Calculated properties

At the Stillinger-Weber (force field) level, wurtzite cadmium(II) sulfide (space group No. 186) (ε_[1-100] = +0.5%, uniaxial) shows a volume of 25 Å³/atom. In experiments on unstrained CdS (P63mc), the volume is 25.12 Å³/atom (diffraction).
At the r2SCAN meta-GGA level, InYMgSiO6 (space group No. 146) shows a hole mass (harmonic mean over directions) of 2.485 m_e, a highest zone-centre vibration of the computed cell of 760.4 cm⁻¹ and an energy of mixing from MgY2SiO6 and MgIn2SiO6 in the R-3 structure of 12.80 meV/atom.
According to DFT-LDA, La2SeS3 (space group Imm2) (remark: doubtful: it includes the strain energy of another functional's geometry) has a formation energy of -1.9 eV/atom.
At the HSE06 hybrid DFT level, SrTe2 (space group No. 15) shows a theoretical smallest direct gap of 0.888 eV.
At the DFT (PBEsol) level, Ba4N2HI (space group R-3m) (+2.25% uniaxial strain along [0001]) shows a theoretical band gap of 1.1 eV.
At the HISS level, WSi5C6 (space group P3m1) shows a lowest optical phonon at the zone centre (negative if imaginary) of 81.42 cm⁻¹.
According to HSE06 hybrid DFT, AlInSb2 (space group No. 115) ((001) biaxial strain, ε = -0.8%) has a theoretical smallest direct gap of 1.179 eV, an energy relative to the unstrained cell of 0.995 meV/atom and a mean in-plane stress, positive in tension of -0.629 GPa.
At the r2SCAN meta-GGA level, Zn3Mg2O5 (space group No. 119) (under 1.5 GPa) shows a volume of 12 Å³/atom.
According to mBEEF, YGaSe2 (space group Pm) (remark: doubtful: it includes the strain energy of another functional's geometry) has a formation energy of -1.3 eV/atom.
At the TM level, ReVSb4 (space group No. 8) shows a theoretical band gap of 0.0 eV.
According to r2SCAN meta-GGA, AlGa5Sb6 (space group No. 25) (remark: doubtful) has a static dielectric constant of 16.
At the HSE06 hybrid DFT level, Pd2LaMgGe2 (space group No. 164) shows a density of states within about 0.2 eV of the Fermi level of 0.421 states/eV per atom.
According to HSE06 hybrid DFT, Cu3VY2 (space group No. 166) (cell parameters taken from Y2VIr3) has a theoretical band gap of 0.0 eV.
At the TM level, Pt2CuAl (space group P4/mmm) shows a density of states within about 0.2 eV of the Fermi level of 0.189 states/eV per atom and a mean Fermi velocity of 6.183 10⁵ m/s.
At the DFT (PBEsol) level, Zn3MgCd2Se6 (space group No. 1) shows a hole mass (harmonic mean over directions) of 0.234 m_e.
At the r2SCAN meta-GGA level, Ag3Cu (space group Pmm2) shows a lattice constant a of 2.853 Å, a lattice constant b of 4.598 Å, a lattice constant c of 4.869 Å, a density of 10.06 g/cm³ and a mean distance to the nearest neighbour of 2.790 Å.
According to DFT (PBEsol), LaCsSeTe (space group No. 160) has an elastic constant C13 of 20.30 GPa, an elastic constant C33 of 51.85 GPa, an elastic constant C44 of 18.67 GPa, a Poisson's ratio (Hill average) of 0.269, a longitudinal speed of sound in a polycrystal of 3.181 km/s and a transverse speed of sound in a polycrystal of 1.788 km/s.
According to BLYP, CrK2O2 (space group No. 164) has a net magnetic moment of 0.6 μB/atom.
At the HSEsol level, AuSi (space group No. 71) (remark: without LO-TO splitting) shows a highest zone-center phonon frequency of 426 cm-1.
At the TM level, KCu2BiCl6 (space group R-3) (remark: doubtful) shows a hole mass (harmonic mean over directions) of 2.969 m_e.
At the HISS+SOC level, CdHg2Zn2Se5 (space group R3m) shows a theoretical smallest direct gap of 0.962 eV.
According to DFT-LDA, CuAuY2 (space group No. 123) has a formation energy of -0.6 eV/atom.
According to r2SCAN meta-GGA, Ta2AlC (space group R3m) (on the lattice of Ta2InC) has a density of states within about 0.2 eV of the Fermi level of 0.349 states/eV per atom and a mean Fermi velocity of 5.565 10⁵ m/s.
At the PBE0 level, InVF3 (space group No. 221) ((111)-plane biaxial strain: -3%, cell clamped out of plane) shows a highest zone-centre vibration of the computed cell of 538.6 cm⁻¹, a largest spin moment on one atom of 2.409 μB, an energy relative to the unstrained cell of 14.46 meV/atom and a mean in-plane stress, positive in tension of -5.561 GPa.
According to SOGGA11, Cd2CaK2Te4 (space group No. 12) has a volume of 40 Å³/atom.
At the HSE06+D3(BJ) level, SnTiSe4 (space group No. 12) shows a formation energy of -0.8 eV/atom.
According to DFT-LDA, LuHfN (space group P-6m2) has a density of states within about 0.2 eV of the Fermi level of 0.365 states/eV per atom.
At the DFT (PBEsol) level, TaZr2C3 (space group No. 71) shows an electron-phonon coupling constant λ of 0.469 and an electrons' mean free path at 300 K of 7.662 nm.
At the r2SCAN meta-GGA level, TlAlS2 (space group I4/mcm) shows a lowest optical phonon at the zone centre (negative if imaginary) of -58.55 cm⁻¹.
At the r2SCAN meta-GGA level, Al2In2N3As (space group No. 35) shows a density of 5.396 g/cm³, a mean distance to the nearest neighbour of 2.057 Å, a lattice constant a of 6.836 Å, a lattice constant b of 7.180 Å, a lattice constant c of 5.022 Å and a mean distance from the In site to its 4 nearest neighbours of 2.293 Å.
At the r²SCAN+D3(BJ)-ATM level, BaZrO3 (space group I4/mcm) (+3% shear strain between [110] and [001]) shows a theoretical smallest direct gap of 3.662 eV. In experiments on unstrained BaZrO3 (cubic perovskite, Pm-3m), the smallest direct gap is 5.3 eV (Gamma-Gamma).
At the r2SCAN meta-GGA level, Cu2AgSbS4 (space group No. 121) shows a formation energy of -0.3 eV/atom.